DFT results

Cu1 Nb1 Ru1 (I4mm) / MACE-MPA-0 (machine-learned potential) / volume: 15 Å³/atom
Co1 Y1 (Cmcm), -2% uniaxial strain along [100] / WC / volume: 19 Å³/atom
tetrafluorosilane (C2/c), +1% biaxial strain in the (001) plane / rVV10 / volume: 14 Å³/atom; vs experiment: unstrained SiF4 (I-43m): volume = 15.83 Å³/atom (diffraction)
Cu1 Ni1 Ru1 (Imm2), at 2.5 GPa / PET-MAD-S 1.6 (machine-learned potential) / volume: 12 Å³/atom